First-principles data

crystal  space group  system  theory  remark  result  measured
cubic Sr$_2$GaSbO$_6$  Fm$\bar{3}$m  (110) biaxial strain, ε = +2%  PW91  -  average electron effective mass 0.18 m0  -
trigonal GaAlAs$_2$  P3m1  -  DFT (PBEsol)  -  Hill-averaged shear modulus G$_H$ 40.03 GPa; aggregate Young's modulus Y (VRH) 101.0 GPa; elastic tensor component C$_{11}$ 129.8 GPa; elastic tensor component C$_{12}$ 47.54 GPa; elastic tensor component C$_{13}$ 32.80 GPa  -
SnCd4STe4  R3m  -  DFT (LDA)  -  heat of formation -0.3 eV atom⁻¹  -
tetragonal Mg$_2$YCSb  P4/mmm  -  DFT (PBEsol)  -  cell volume per atom 19 Å³ per atom  -
cubic FeCoMn$_2$  F$\bar{4}$3m  +2% (111) biaxial strain, out-of-plane dimension fixed  DFT (PBE)  -  magnetic moment per atom 1.7 μ_B/atom  -
trigonal Al$_3$P$_2$As  P3m1  -  PET-OMAD-S (machine-learned potential)  -  elastic tensor component C$_{44}$ 32.61 GPa  -
trigonal YScInN$_3$  P3m1  -  optB88-vdW  doubtful  directionally averaged hole effective mass (harmonic mean) 0.550 m0  -
simple cubic Sb  -  pressurized to 0.5 GPa  DFT (PBE)  -  lattice constant a 3.101 Å; D$_{calc}$ 6.780 g/cc; mean distance to the closest neighbouring atom 3.101 Å  Sb (Pm-3m) at ambient pressure: a = 3.16 Å (diffraction); Sb (R-3m) at ambient pressure: density 6.69 g/cm³ (300 K)
tetragonal WSi$_2$  I4/mmm  -2% uniaxial deformation along [100]  DFT (PBEsol)  -  min. optical phonon freq. at Γ (imag. as negative) 269.9 cm-1  -
rhombohedral ZrGeO$_4$  R$\bar{3}$m  [1$\bar{1}$00]–[0001] shear strain: +2.4%  DFT (LDA)  doubtful  directionally averaged hole effective mass (harmonic mean) 2.381 m0  -
alpha-CaF$_2$  -  -  GW (G₀W₀@PBE)  -  theoretical direct band gap 10.97 eV  smallest direct gap 12.1 eV (far-UV reflectance)
Cu2Br3  R-3c  -  DFT (PBE)  -  magnetic moment per atom 0.2 μ_B/atom  -
monoclinic RuNi$_3$Ge$_3$Si  Pm  (001) biaxial strain, ε = -1.2%  DFT (PBEsol)  -  lattice constant a 5.475 Å; lattice parameter b 3.104 Å; lattice constant c 6.133 Å; D$_{calc}$ 8.334 g/cc; mean distance to the closest neighbouring atom 2.337 Å; shortest Ni–neighbor distance in the first coordination shell 2.265 Å  -
trigonal InGa$_3$Se$_2$S$_2$  P3m1  pressurized to 3 GPa  PBE+D3(BJ)  -  lattice constant a 3.683 Å; lattice constant c 15.28 Å; D$_{calc}$ 5.051 g/cc; mean distance to the closest neighbouring atom 2.428 Å; shortest In–neighbor distance in the first coordination shell 2.482 Å; maximum distance from In to its first-shell neighbors 2.585 Å  -
tetragonal GeSe$_2$  I$\bar{4}$2d  uniaxially strained by +4.5% along [001], zero transverse strain  PET-OMat-S (machine-learned potential)  without LO-TO splitting  ω$_{max}$(Γ) 273 cm-1  -
SrCaMn2O5  Pmmm  -  DFT (PBE)  doubtful: it includes the strain energy of another functional's geometry  heat of formation -2.2 eV atom⁻¹  -
tetragonal Sr$_2$PbSnF$_8$  P4mm  -  PBE+D3(BJ)  -  theoretical direct band gap 3.426 eV  -
monoclinic Mn$_6$O$_7$F$_5$  Cm  -  PBE+U  -  maximum spin magnetic moment on a single atom 3.910 Bohr magnetons  -
tetragonal Ni$_3$Cd$_2$Ga  P4/mmm  -  DFT (r2SCAN)  doubtful: it includes the strain energy of another functional's geometry  heat of formation -0.1 eV atom⁻¹  -
Rb6BiAs  P4/mmm  at 4.5 GPa  PBE+D3  -  theoretical electronic band gap 0.8 eV  -
tetragonal WRh  P4/mmm  -  DFT (LDA)  -  theoretical electronic band gap 0.0 eV  WRh (phase not stated): band gap 0 eV (a metal, no gap)
β-Zn2V2O7  C2/m  on the lattice of Zn2As2O7  DFT (PBE)  -  mean distance to the closest neighbouring atom 1.775 Å; mean V-site bond distance (CN = 4) 1.728 Å  -
trigonal Au$_2$CoIn  P3m1  same cell size and shape as Au$_2$AgIn  MS2  -  average DOS within approximately ±0.2 eV of the Fermi level 0.688 states/eV per atom; mean Fermi speed 3.770 10⁵ m/s; spin polarization near the Fermi level -64.58 %; maximum spin magnetic moment on a single atom 1.944 Bohr magnetons  -
rhombohedral KLaTe$_2$  R$\bar{3}$m  +3% uniaxial deformation along [1$\bar{1}$00]  HSE06@PBE  -  theoretical electronic band gap 2.3 eV  -
CuAu-ordered Ga$_2$PAs  -  -  HSE06@PBE  -  theoretical electronic band gap 1.6 eV  Ga2PAs (alloy, F-43m): band gap 2.0 eV (300 K)
wurtzite GaP  -  -  DFT (r2SCAN)  -  cell volume per atom 21 Å³ per atom  GaP (F-43m): volume 20.24 Å³/atom (diffraction)
cubic Pt  Fm$\bar{3}$m  -  AM05  -  average DOS within approximately ±0.2 eV of the Fermi level 1.743 states/eV per atom; mean Fermi speed 4.429 10⁵ m/s; Hill-averaged shear modulus G$_H$ 70.40 GPa; aggregate Young's modulus Y (VRH) 195.6 GPa; elastic tensor component C$_{11}$ 367.5 GPa; elastic tensor component C$_{12}$ 257.2 GPa  shear modulus 61 GPa (polycrystal, 291 K, pure, cast), Young's modulus 173 GPa (fcc), C11 347 GPa (cubic, single crystal, 298 K), C12 251 GPa (cubic, single crystal, 298 K)
B2 MnZn  Pm$\bar{3}$m  (001) biaxial strain, ε = -0.8%  MACE-MPA-0 (machine-learned potential)  -  maximum phonon frequency at Γ (simulation cell) 224.1 cm-1; strain energy -0.016 meV/atom; mean in-plane stress σ$_∥$ (positive = tensile) 0.060 GPa  -
trigonal In$_5$GaN$_6$  P3m1  -2% uniaxial deformation along [11$\bar{2}$0]  GFN1-xTB (tight binding)  -  cell volume per atom 16 Å³ per atom  -
monoclinic La$_8$N$_4$S$_3$Se$_3$  Pm  (001) biaxial strain, ε = -0.75%  CHGNet 0.3.0 (machine-learned potential)  -  strain energy 0.629 meV/atom; mean in-plane stress σ$_∥$ (positive = tensile) -0.492 GPa  -
monoclinic LaYTa$_2$O$_8$  C2  (001) biaxial strain, ε = +1.5%  DFT (r2SCAN)  -  theoretical direct band gap 4.859 eV  -
orthorhombic BaTiO$_3$  Amm2  (100) biaxial strain, ε = +1.2%  GW (G₀W₀@PBEsol)  -  theoretical electronic band gap 4.3 eV  unstrained BaTiO3 (tetragonal, P4mm): band gap 3.3 eV